At the MACE-MPA-0+D3(BJ) (machine-learned potential) level, a neutral missing cadmium atom (V_Cd) (site 1 of 2) in monoclinic Cd1 Mg1 O3 Zn1 (No. 8) (vs. pure elements, 36 atoms/cell) shows a formation energy of 3.89 eV.
According to PET-OMat-S (machine-learned potential), a neutral missing molybdenum atom (V_Mo) in molybdenite (molybdenum(IV) sulfide) (No. 194) (in the sulfur-rich limit, using a cell of 24 atoms) (remark: doubtful: it includes the strain energy of another functional's geometry) has a formation energy of 3.73 eV.
At the DFT-PBEsol level, triclinic ordered Li3SbSe0.5S2.5 (No. 1) shows a density of 3.117 g/cm³, a mean distance to the nearest neighbour of 2.471 Å, a lattice constant a of 7.075 Å, a lattice constant b of 7.091 Å, a lattice constant c of 7.586 Å and a mean distance from S to its 5 nearest neighbours of 2.488 Å.
According to DFT-PBE, the (100) tetragonal B1 Ge1 Li1 O4 surface (No. 82) (6.8-Å-thick slab) has a calculated band gap of 2.48 eV.
According to DFT-PBEsol, the (10-10) trigonal Co3 Ir1 Ru2 surface (No. 164) (4.5-Å-thick slab) has a calculated band gap of 0.00 eV.
According to DFT (LDA), magnesium incorporated on the arsenic sublattice (Mg_As) (next to 6 Te) in monoclinic arsenic(III) telluride (As2Te3) (No. 12) (1 in every 12 substituted) (remark: doubtful: it includes the strain energy of another functional's geometry) has a substitution energy of -1.31 eV.
According to PET-MAD-S 1.6 (machine-learned potential), phosphorus incorporated on the silicon sublattice (P_Si) (site 3 of 15) in monoclinic ordered Ge0.0625Si0.9375 (No. 8) (1 in every 45 substituted) has a substitution energy of 0.10 eV.
At the DFT-r2SCAN level, orthorhombic silver fluoroborate (AgBF4) (No. 63) shows a volume of 13.4 Å³/atom. When AgBF4 (Pnma) is measured, the volume is 12.09 Å³/atom (diffraction).
According to DFT (LDA), monoclinic ordered Cd0.2Hg0.8S0.2Te0.8 (No. 8) has an energy of mixing from Hg5STe4 and Cd5STe4 in the Imm2 structure of 7.033 meV/atom.
At the DFT-PBE level, a neutral missing silicon atom (V_Si) (site 3 of 3) in trigonal C3 Ge2 Si3 Sn2 (No. 156) (calculated in a cell of 30 atoms) (remark: doubtful) shows a density of states within about 0.4 eV of the Fermi level of 0.136 states/eV per atom.
At the DFT-PBEsol level, the (11-20) trigonal Al2 As1 Ga1 Sr1 surface (No. 156) (8.5-Å-thick slab) shows an electron affinity of 3.35 eV.
According to DFT-PBEsol, tin incorporated on the germanium sublattice (Sn_Ge) (site 5 of 9) in trigonal ordered Ge0.75Si0.25 (No. 156) (1 in every 27 substituted) has a lattice constant a of 3.975 Å, a lattice constant c of 19.68 Å, a mean distance from the doped site to its 4 nearest neighbours of 2.573 Å and a change in volume per atom of 1.307 %.
At the DFT-PBE level, the (110) surface of chalcopyrite MgSiN2 (I-42d) (14.7 Å film) shows an ionization energy of 5.30 eV.
According to r²SCAN+rVV10, a neutral missing hydrogen atom (V_H) in gamma-HMnO2 (calculated in a cell of 32 atoms) has a net spin moment of the cell of 1 μB and a largest spin moment on one atom of 3.234 μB.
At the PET-OMat-S (machine-learned potential) level, a free-standing 2D crystal of trigonal S1 Te1 W1 (No. 164) (number of layers: 1) (remark: doubtful: it includes the strain energy of another functional's geometry) shows a formation energy of -0.39 eV/atom.
According to MACE-MPA-0 (machine-learned potential), the (100) face of scrutinyite (plumbic oxide) (5.1-Å-thick slab) has a surface energy of 0.78 J/m2.
According to MACE-MPA-0 (machine-learned potential), tetragonal C3 Hf2 Ta1 (No. 139) has a shear modulus (Hill average) of 227.8 GPa, a Young's modulus (Hill average) of 552.0 GPa, an elastic constant C11 of 617.7 GPa, an elastic constant C12 of 193.4 GPa, an elastic constant C13 of 146.0 GPa and an elastic constant C33 of 665.5 GPa.
At the PBE+D3(BJ) level, iodine incorporated on the tellurium sublattice (I_Te) in hexagonal ordered GaTe0.5Se0.5 (No. 187) (dopant: I, 25%) shows a lattice constant a of 3.916 Å, a lattice constant c of 16.41 Å, a mean distance from the doped site to its 3 nearest neighbours of 2.940 Å and a change in volume per atom of -0.891 %.
According to DFT-PBE, rhombohedral zinc silicon nitride (ZnSiN2) (No. 166) has a mean electron effective mass of 0.43 m_e.
At the MACE-MPA-0 (machine-learned potential) level, CdCoF4 (Cmmm) shows a volume of 14.3 Å³/atom.
At the DFT-PBE level, the (001) cubic S1 Sn1 Te1 surface (No. 216) (5.6-Å-thick slab) shows a mean distance to the nearest neighbour of 2.684 Å, a distance between the film's outermost nuclei of 2.881 Å and a shortest distance between two atoms of 2.534 Å.
At the SCAN level, Hg substituting for Zn in B2 YZn (Pm-3m) (1 in 16) (remark: doubtful: it includes the strain energy of another functional's geometry) shows a substitution energy of -0.71 eV.
According to DFT-PBEsol, monoclinic ordered In0.5Ga0.5As0.75Sb0.25 (No. 6) (remark: doubtful) has a shear modulus (Hill average) of 28.26 GPa, a Young's modulus (Hill average) of 72.52 GPa, a Poisson's ratio (Hill average) of 0.283, a Vickers hardness (empirical estimate) of 4.268 GPa, a longitudinal speed of sound in a polycrystal of 4.101 km/s and a transverse speed of sound in a polycrystal of 2.256 km/s.
At the PBE0@PBE level, a free-standing 2D crystal of Al1 Ga2 S1 Se2 shows an ionization energy of 6.82 eV.
According to PBE+D3(BJ), a free-standing 2D crystal of monoclinic In3 S1 Se2 (No. 8) (2 monolayers) has a mean electron effective mass of 0.17 m_e.
At the rSCAN level, Co2PtPdSi2 (P-4m2) shows a density of states within about 0.4 eV of the Fermi level of 0.459 states/eV per atom.
According to PBE+D3(BJ), a neutral missing tellurium atom (V_Te) in trigonal ordered W0.5Mo0.5S1.5Te0.5 (No. 156) (calculated in a cell of 24 atoms) has a calculated gap between filled and empty levels of 0.097 eV.
According to DFT-PBEsol, arsenic on a lattice site (As_Ge) (site 2 of 2) in R8 germanium (No. 148) (1 in every 32 substituted) has a substitution energy of 0.21 eV.
At the PET-OMat-S (machine-learned potential) level, a neutral aluminum self-interstitial (Al_i) in trigonal ordered Ga0.5Al0.5Bi (No. 156) (vs. pure elements, 36 atoms/cell) shows a formation energy of 0.99 eV.
At the PW91 level, the (11-20) CuPt-ordered InP0.5As0.5 surface (4.2-Å-thick slab) shows a calculated smallest direct gap of 1.720 eV.
At the HSE06@PBE level, the (100) θ-aluminium oxide surface (No. 12) (22.9-Å-thick slab) shows a calculated band gap of 6.07 eV. In the lab, bulk Al2O3 (θ, C2/m) shows a band gap of 7.4 eV.
According to WC, cubic ReO3 (Pm-3m) (remark: doubtful) has a density of states within about 0.4 eV of the Fermi level of 0.226 states/eV per atom.